First-principles data

crystal	space group	theory	remark	result	experiment
Fe6ZnInN2	C2/m	r²SCAN+rVV10	-	maximum magnetic moment on an individual atom 2.39 μ_B; magnetic polarization J 0.00 T; Fermi-level spin polarization magnitude 0.00 %; energy gain of the FM state over the most stable alternative spin configuration -8 meV per magnetic atom	-
MgNbN2	P63/mmc	DFT (r2SCAN)	-	maximum magnetic moment on an individual atom 0.30 μ_B; magnetic polarization J 0.00 T; Fermi-level spin polarization magnitude 0.00 %; energy gain of the FM state over the most stable alternative spin configuration -5 meV per magnetic atom	-
Ta2PtSe6	P-31m	r²SCAN+D4	the magnetic order is undecided	maximum magnetic moment on an individual atom 0.48 μ_B; magnetic polarization J 0.00 T; Fermi-level spin polarization magnitude 0.00 %; energy gain of the FM state over the most stable alternative spin configuration 0.0 meV per magnetic atom	-
NiTi4V7O28	R3	DFT (r2SCAN)	the magnetic order is undecided	maximum magnetic moment on an individual atom 2.02 μ_B; magnetic polarization J 0.09 T; energy gain of the FM state over the most stable alternative spin configuration 0.0 meV per magnetic atom	-
GdPt4In	F-43m	DFT (r2SCAN)	the magnetic order is undecided	maximum magnetic moment on an individual atom 7.04 μ_B; magnetic polarization J 0.75 T; Fermi-level spin polarization magnitude 7 %; energy gain of the FM state over the most stable alternative spin configuration 0.0 meV per magnetic atom	-
MoIn3Al8Sb12	P1	r²SCAN+rVV10	the magnetic order is undecided	maximum magnetic moment on an individual atom 2.11 μ_B; magnetic polarization J 0.05 T; energy gain of the FM state over the most stable alternative spin configuration -1 meV per magnetic atom	-
Ca16MnSi7O32	P1	DFT (r2SCAN)	the magnetic order is undecided	maximum magnetic moment on an individual atom 2.17 μ_B; magnetic polarization J 0.05 T; energy gain of the FM state over the most stable alternative spin configuration 0.0 meV per magnetic atom	-
Na4CoO3	Cc	r²SCAN+U	-	maximum magnetic moment on an individual atom 2.38 μ_B; magnetic polarization J 0.00 T; energy gain of the FM state over the most stable alternative spin configuration -3 meV per magnetic atom	-
GdBrF2	P21/m	DFT (r2SCAN)	the magnetic order is undecided	maximum magnetic moment on an individual atom 6.88 μ_B; magnetic polarization J 1.15 T; energy gain of the FM state over the most stable alternative spin configuration 0.0 meV per magnetic atom	-
Ruddlesden-Popper Sr3Fe2O7	-	r²SCAN+U	the magnetic order is undecided	maximum magnetic moment on an individual atom 3.48 μ_B; magnetic polarization J 0.62 T; Fermi-level spin polarization magnitude 100 %; energy gain of the FM state over the most stable alternative spin configuration 1 meV per magnetic atom	ordered moment 3.58 μB (for Fe, give or take 0.11, the in-plane moment of an elliptical helix, smaller along c, at 10 K, by neutron diffraction, on a single crystal)
TiMn2 Laves phase	-	DFT (r2SCAN)	-	maximum magnetic moment on an individual atom 2.88 μ_B; magnetic polarization J 0.00 T; Fermi-level spin polarization magnitude 0.00 %	-
MgV4O10	P-1	r²SCAN+U	-	maximum magnetic moment on an individual atom 0.67 μ_B; magnetic polarization J 0.00 T; energy gain of the FM state over the most stable alternative spin configuration -5 meV per magnetic atom	-
AuTi7(CO3)16	P-1	DFT (r2SCAN)	the magnetic order is undecided	maximum magnetic moment on an individual atom 0.25 μ_B; magnetic polarization J 0.01 T; energy gain of the FM state over the most stable alternative spin configuration 0.0 meV per magnetic atom	-
V5Te8	C2/m	r²SCAN+rVV10	-	maximum magnetic moment on an individual atom 2.29 μ_B; magnetic polarization J 0.00 T; Fermi-level spin polarization magnitude 0.00 %; energy gain of the FM state over the most stable alternative spin configuration -15 meV per magnetic atom	-
thortveitite-type Ni2As2O7	-	r²SCAN+U	-	maximum magnetic moment on an individual atom 1.73 μ_B; magnetic polarization J 0.00 T; energy gain of the FM state over the most stable alternative spin configuration -13 meV per magnetic atom	-
ordered Zr0.75Ti0.25N	Pm-3m	DFT (r2SCAN)	the magnetic order is undecided	maximum magnetic moment on an individual atom 0.28 μ_B; magnetic polarization J 0.00 T; Fermi-level spin polarization magnitude 0.00 %; energy gain of the FM state over the most stable alternative spin configuration -2.5 meV per magnetic atom	-
FeCd15Sn16As24P8	P1	r²SCAN+rVV10	-	maximum magnetic moment on an individual atom 3.16 μ_B; magnetic polarization J 0.00 T; energy gain of the FM state over the most stable alternative spin configuration -4 meV per magnetic atom	-
Sr2RhHfO6	C2/m	DFT (r2SCAN)	-	maximum magnetic moment on an individual atom 0.50 μ_B; magnetic polarization J 0.09 T; Fermi-level spin polarization magnitude 100 %; energy gain of the FM state over the most stable alternative spin configuration 34 meV per magnetic atom	-
Ce3Al	P6_3/mmc	DFT (r2SCAN)	the magnetic order is undecided	maximum magnetic moment on an individual atom 0.79 μ_B; magnetic polarization J 0.00 T; Fermi-level spin polarization magnitude 0.00 %; energy gain of the FM state over the most stable alternative spin configuration -1 meV per magnetic atom	-
NiGaF6	R-3	DFT (r2SCAN)	-	maximum magnetic moment on an individual atom 2.20 μ_B; magnetic polarization J 0.00 T; energy gain of the FM state over the most stable alternative spin configuration -6 meV per magnetic atom	-
Na32Mn7HfO32	P1	r²SCAN+U	the magnetic order is undecided	maximum magnetic moment on an individual atom 2.39 μ_B; magnetic polarization J 0.25 T; energy gain of the FM state over the most stable alternative spin configuration 0.0 meV per magnetic atom	-
Ti5CuSb2	I4/mcm	DFT (r2SCAN)	-	maximum magnetic moment on an individual atom 0.37 μ_B; magnetic polarization J 0.00 T; Fermi-level spin polarization magnitude 0.00 %; energy gain of the FM state over the most stable alternative spin configuration -4 meV per magnetic atom	-
Hf4N3	R3m	r²SCAN+rVV10	-	maximum magnetic moment on an individual atom 0.10 μ_B; magnetic polarization J 0.09 T; Fermi-level spin polarization magnitude 69 %	-
ZnCoFe4O8	F-43m	DFT (r2SCAN)	the magnetic order is undecided	maximum magnetic moment on an individual atom 3.90 μ_B; magnetic polarization J 0.00 T; energy gain of the FM state over the most stable alternative spin configuration -85 meV per magnetic atom	Co0.5Zn0.5Fe2O4 (alloy, Fd-3m): saturation moment per atom 0.8286 μB (nanostructure, 4 K, VSM to 10 T)